First-principles data

With r2SCAN, we obtain for B2 PdCu (at a pressure of 10 GPa) a phonon-limited resistivity at 300 K of 3.3 μΩ cm. Measurements on PdCu (Pm-3m) at ambient pressure find a resistivity of 5.48 μΩ cm (polycrystal, 295 K, resistometry).